Calculated properties

| formula | space group | case | lab value | theory | remark | result |
|---|---|---|---|---|---|---|
| Nb3O7F | Cm | - | - | r2SCAN meta-GGA | - | max. EO coefficient rij 7.31 pm/V; maximum electro-optic figure of merit n³r 87.8 pm/V; max. EO figure of merit n³r/εr (εr parallel to the field) 5.53 pm/V |
| NiCrF6 | R-3 | at 600 K | - | r2SCAN+U | - | phonon thermal conductivity 3.8 W/mK; isotopically pure lattice thermal conductivity 3.8 W/mK; lattice thermal conductivity at a grain size of 100 nm 3.3 W/mK; lattice contribution to the thermal diffusivity 1.1 mm²/s; volumetric specific heat at constant volume 3.34 MJ/(m³ K); heat-capacity-weighted anharmonic linewidth (% of frequency) 5.4 |
| Cu3Nb2O8 | P-1 | - | - | r2SCAN meta-GGA | - | F_vib including zero-point energy at 50 K 66 meV atom⁻¹; F_vib including zero-point energy at 100 K 64 meV atom⁻¹; F_vib including zero-point energy at 200 K 55 meV atom⁻¹; F_vib including zero-point energy at 298 K 38 meV atom⁻¹; F_vib including zero-point energy at 600 K -49 meV atom⁻¹; F_vib including zero-point energy at 1000 K -220 meV atom⁻¹ |
| Na2Ca3Br8 | C2/m | at 300 K | - | r2SCAN+rVV10 | - | median group velocity of heat-carrying phonons along the direction of lowest thermal conductivity 0.79 km s⁻¹; median lifetime of heat-carrying phonons along the direction of lowest thermal conductivity 6.2 ps |
| hexagonal C40 TiSi2 | - | - | - | r2SCAN meta-GGA | - | ħω_ph at 50% of cumulative ρ(77 K) 27 meV |
| Lu(OH)2Cl | P2_1/m | - | - | r2SCAN+rVV10 | - | energy above the convex hull 0.0 meV atom⁻¹; energy of cohesion 5.03 eV atom⁻¹; theoretical density 6.02 g/cc |
| hexagonal Li3P | - | - | density 1.43 g/cm³ (Na3As type, 298 K) | r2SCAN meta-GGA | - | energy above the convex hull 0.0 meV atom⁻¹; energy of cohesion 2.83 eV atom⁻¹; theoretical density 1.47 g/cc |
| Sr3(BO3)P | P6_3/mmc | - | - | r2SCAN meta-GGA | - | F_vib including zero-point energy at 50 K 66 meV atom⁻¹; F_vib including zero-point energy at 100 K 63 meV atom⁻¹; F_vib including zero-point energy at 200 K 50 meV atom⁻¹; F_vib including zero-point energy at 298 K 28 meV atom⁻¹; F_vib including zero-point energy at 600 K -76 meV atom⁻¹; F_vib including zero-point energy at 1000 K -268 meV atom⁻¹ |
| Cu2HgSiS4 | Pmn21 | at 300 K | - | r2SCAN meta-GGA | - | phonon thermal conductivity along the a axis 1.8 W/mK; κL along b 1.2 W/mK; lattice thermal conductivity along [001] 1.6 W/mK |
| defect chalcopyrite CdAl2Te4 | - | at 300 K | - | r2SCAN+rVV10 | - | cubic anharmonicity of the forces at classical thermal amplitudes as a percentage of the harmonic term 19; percentage of the inverse lifetime of heat-carrying phonons due to four-phonon collisions 9; percent of lattice heat conduction due to interband phonon tunneling 1 |
| AgAuO2 | P2_1/c | - | - | r2SCAN + SOC | The undoped crystal's own electrons and holes change the coefficient by 10 μV/K or more up to 10¹⁹ per cm³ at 900 K, and the second set's often at heavier doping and lower temperature too. Those values, of which some even have their sign reversed, hang on the gap, and on giving electrons and holes the same relaxation time. r2SCAN usually makes a gap too narrow. HSE06 gives these bands a gap of 1.85 eV | number density of carriers of each sign without doping at 600 K 5.2e+16 per cm³; number density of carriers of each sign without doping at 900 K 1.6e+18 per cm³ |
| BaHfV2O8 | P-3m1 | electrons | - | HSE06 + SOC | - | Seebeck coefficient S at T = 300 K and doping concentration 1e+18 cm⁻³ -547 μV/K; Seebeck coefficient S at T = 300 K and doping concentration 1e+19 cm⁻³ -352 μV/K; Seebeck coefficient S at T = 300 K and doping concentration 1e+20 cm⁻³ -178 μV/K; Seebeck coefficient S at T = 300 K and doping concentration 1e+21 cm⁻³ -70 μV/K |
| Ca2Bi2O5 | P-1 | - | - | r2SCAN meta-GGA | - | shortest Bi–O distance 2.05 angstrom; shortest Ca–O distance 2.25 angstrom |
| hexagonal Li2O2 | P63/mmc | - | volume 8.47 Å³/atom (diffraction) | r2SCAN meta-GGA | - | volume 8.0 Å3/atom |
| MgB9N | R-3m | - | - | r2SCAN meta-GGA | - | static dielectric constant 14.7 |
| Cs3PtH5 | P4/mbm | - | - | r2SCAN meta-GGA | - | static dielectric constant 10.5 |